Crystal & Space group & Method & V/N [A^3/atom] & measured \\
\hline
Zr$_{3}$In & Pmmm, no. 47 & PET-OMat-S (machine-learned potential) & 22.7 & Zr3In (Pm-3m): volume = 22.18 Å³/atom (diffraction) \\